{"formula": "TaNbAs4", "sg": "Cm", "case": "+3% uniaxial strain along [001]", "xc": "HISS+SOC", "remark": "doubtful: the gap is so narrow that the bands may be crossed or inverted", "calculated direct gap Eg,dir [eV]": 0.295}
{"formula": "SrMgGa2Al", "sg": "I-4m2, No. 119", "xc": "r²SCAN", "ρ(300 K) [μΩ·cm]": 14.2}
{"formula": "TiSn3S6Te2", "sg": "P3m1", "xc": "r2SCAN+D3(BJ)", "lowest zone-center optical phonon frequency (negative if imaginary) [cm⁻¹]": 16.03}
{"formula": "rhombohedral LaAlO3", "sg": "R-3c, No. 167", "case": "uniaxially strained by +1.2% along [1-100]", "xc": "PBEsol", "calculated direct gap Eg,dir [eV]": 3.680, "expt.": "unstrained LaAlO3 (R-3c): band gap 5.6 eV (single crystal, optical measurement)"}
{"formula": "HfCrSi2C4", "sg": "P3m1, No. 156", "case": "using the HfMoSi2C4 cell parameters", "xc": "SevenNet-0 (machine-learned potential)", "lowest zone-center optical phonon frequency (negative if imaginary) [cm⁻¹]": 77.00}
{"formula": "monoclinic Ga2Se3", "case": "+4.5% biaxial strain parallel to (010), zero out-of-plane strain", "xc": "mTASK", "calculated direct gap Eg,dir [eV]": 2.266, "expt.": "unstrained Ga2Se3 (β, Cc): band gap 1.98 eV (300 K, electrical)"}
{"formula": "Ga4AsSb3", "sg": "I-42m", "xc": "r²SCAN", "mean atomic volume [Å3/atom]": 27.1}
{"formula": "chalcopyrite MgSnP2", "xc": "PBEsol", "mean atomic volume [Å3/atom]": 24.8}
{"formula": "IrPt", "sg": "P4/mmm, No. 123", "xc": "N12", "bulk resistivity × MFP, c direction [10⁻¹⁶ Ω m²]": 3.503}
{"formula": "NiCu2Ag", "sg": "P2/m, No. 10", "xc": "PBEsol", "alloy formation enthalpy from the R-3m parent compounds NiCu3 and NiAg3 [meV per atom]": 86.67, "Poisson's ratio (Voigt–Reuss–Hill average)": 0.338, "isotropic aggregate VP [km s⁻¹]": 5.000, "transverse acoustic velocity vT in polycrystalline form [km s⁻¹]": 2.477, "Debye temperature ΘD from the average sound velocity [K]": 357.0}
{"formula": "Rb2TeO3", "sg": "P321, No. 150", "case": "+0.75% equibiaxial strain in (0001)", "xc": "r2SCAN+SOC", "energy difference ΔE with respect to the unstrained lattice [meV per atom]": 0.464, "half-trace of the in-plane stress tensor (compression negative) [GPa]": 0.425}
{"formula": "pyrite-type MgF2", "case": "at p = 8 GPa", "xc": "LDA", "mean atomic volume [Å3/atom]": 9.1, "expt.": "MgF2 (P42/mnm) at ambient pressure: volume 10.88 Å³/atom (diffraction)"}
{"formula": "Sr2IrGa", "sg": "R3m", "xc": "HSE06", "mean atomic volume [Å3/atom]": 33.0}
{"formula": "TiTaCd2", "sg": "P4/mmm, No. 123", "xc": "PBEsol+SOC", "DOS within ~0.2 eV of EF [states/eV per atom]": 0.899, "maximum atom-resolved spin moment [μB]": 0.685, "largest single-atom μ_orb (magnitude) [μB]": 0.012}
{"formula": "ZnPtH6", "sg": "R-3, No. 148", "xc": "HSE06", "c33 [GPa]": 93.52, "c44 [GPa]": 21.11, "Poisson's ratio (Voigt–Reuss–Hill average)": 0.180, "isotropic aggregate VP [km s⁻¹]": 3.079, "transverse acoustic velocity vT in polycrystalline form [km s⁻¹]": 1.923, "Debye temperature ΘD from the average sound velocity [K]": 307.5}
{"formula": "TiFeCoSi", "sg": "F-43m", "case": "+1.5% biaxial strain in the (001) plane", "xc": "PBEsol", "DOS within ~0.2 eV of EF [states/eV per atom]": 0.495, "average band velocity magnitude at EF [10⁵ m/s]": 2.161, "spin polarization near EF [%]": 92.90, "maximum atom-resolved spin moment [μB]": 0.592, "energy difference ΔE with respect to the unstrained lattice [meV per atom]": 4.601, "half-trace of the in-plane stress tensor (compression negative) [GPa]": 4.236}
{"formula": "PdAgC2", "sg": "R-3m, No. 166", "xc": "MACE-MPA-0 (machine-learned potential)", "remark": "doubtful: it relaxed to a cell whose proportions differ from the given one's by over 8%", "lowest zone-center optical phonon frequency (negative if imaginary) [cm⁻¹]": 61.87}
{"formula": "Ta3WCN3", "sg": "Pm, No. 6", "xc": "PBEsol", "Debye temperature ΘD from the average sound velocity [K]": 617.1}
{"formula": "TaGa", "sg": "Cmmm, No. 65", "xc": "WC", "calculated energy gap [eV]": 0.00}
{"formula": "LiLa2AuO2Te2", "sg": "P-4m2", "case": "+1.5% biaxial strain in the (001) plane", "xc": "PBEsol", "lowest zone-center optical phonon frequency (negative if imaginary) [cm⁻¹]": 36.93}
{"formula": "Ta3MoV2C6", "sg": "P4mm", "xc": "OFR2", "mean atomic volume [Å3/atom]": 10.3}
{"formula": "YInSe3", "sg": "Pnma, No. 62", "xc": "r²SCAN", "mean atomic volume [Å3/atom]": 25.4}
{"formula": "NiPdIn4", "sg": "P4/mmm, No. 123", "xc": "SCAN+rVV10", "remark": "doubtful", "DOS within ~0.4 eV of EF [states/eV per atom]": 0.358}
{"formula": "Mg3BN3", "sg": "P4/mmm, No. 123", "case": "-2% equibiaxial strain in (001)", "xc": "PBEsol", "remark": "doubtful: two programs disagree under PBEsol", "κph ∥ c at 300 K [W m⁻¹ K⁻¹]": 14.79}